C10H7N5O2 (Cc): theory against experiment

### Volume
| source | value | notes |
|---|---|---|
| r²SCAN+rVV10 | 10.1 Å³/atom | calculated |
| experiment | 10.81 Å³/atom | 293 K, diffraction |